{"compound": "Hf3Nb2Se8Te2", "space_group": "#156", "method": "r2SCAN+rVV10", "remark": "doubtful: it includes the strain energy of another functional's geometry", "heat of formation [eV/atom]": -1.1}
{"compound": "HfRhSn", "space_group": "#189", "method": "SevenNet-0 (machine-learned potential)", "heat of formation [eV/atom]": -0.6}
{"compound": "B2 CoAl", "space_group": "Pm-3m", "method": "PW91", "heat of formation [eV/atom]": -0.6, "expt.": "formation enthalpy -26.4 kcal/mol (CsCl type)"}
{"compound": "LaAlO3", "space_group": "P21/m", "method": "MACE-MPA-0 (machine-learned potential)", "heat of formation [eV/atom]": -3.4, "expt.": "La2Al2O6 (R-3c): formation enthalpy -3588 kJ/mol, or -3.7185 eV/atom (298 K)"}
{"compound": "HfMn2", "space_group": "#194", "method": "GGA-PBEsol", "remark": "doubtful: it includes the strain energy of another functional's geometry", "heat of formation [eV/atom]": -0.3, "expt.": "formation enthalpy -60.9 kJ/mol (powder, high-temperature direct synthesis calorimetry)"}
{"compound": "A15 Nb3Ga", "space_group": "Pm-3n", "method": "vdW-DF-cx", "remark": "doubtful: it includes the strain energy of another functional's geometry", "heat of formation [eV/atom]": -0.2}
{"compound": "YScO3", "space_group": "R-3", "method": "LDA", "heat of formation [eV/atom]": -3.9}
{"compound": "RhO2", "space_group": "#141", "method": "GGA-PBEsol", "remark": "doubtful", "heat of formation [eV/atom]": -0.7, "expt.": "RhO2 (P42/mnm): formation enthalpy -245 kJ/mol (extrapolated from measurements at 850 to 1,050 K, at 298 K, from a solid-state electrochemical cell's emf)"}
{"compound": "WO2S", "space_group": "#123", "method": "PW91", "remark": "doubtful: it includes the strain energy of another functional's geometry", "heat of formation [eV/atom]": -1.5}
{"compound": "Al3Ag", "space_group": "#221", "method": "MACE-MPA-0 (machine-learned potential)", "heat of formation [eV/atom]": 0.0}
{"compound": "SiCO4", "space_group": "Cmmm", "method": "rev-vdW-DF2", "heat of formation [eV/atom]": -1.1}
{"compound": "w-AlN", "method": "GGA-PBE", "heat of formation [eV/atom]": -1.4, "expt.": "formation enthalpy -76.47 kcal/mol (single crystal, 298.15 K, direct nitridation calorimetry)"}
{"compound": "fergusonite GdNbO4", "method": "PBE+U", "heat of formation [eV/atom]": -3.5}
{"compound": "FePS3", "space_group": "#12", "method": "rev-vdW-DF2", "remark": "not the ground state", "heat of formation [eV/atom]": -0.3}
{"compound": "LiAg2Ga", "space_group": "#225", "method": "GGA-PBE", "heat of formation [eV/atom]": -0.2}
{"compound": "MnNiP", "space_group": "#189", "method": "GGA-PBEsol", "heat of formation [eV/atom]": -0.6}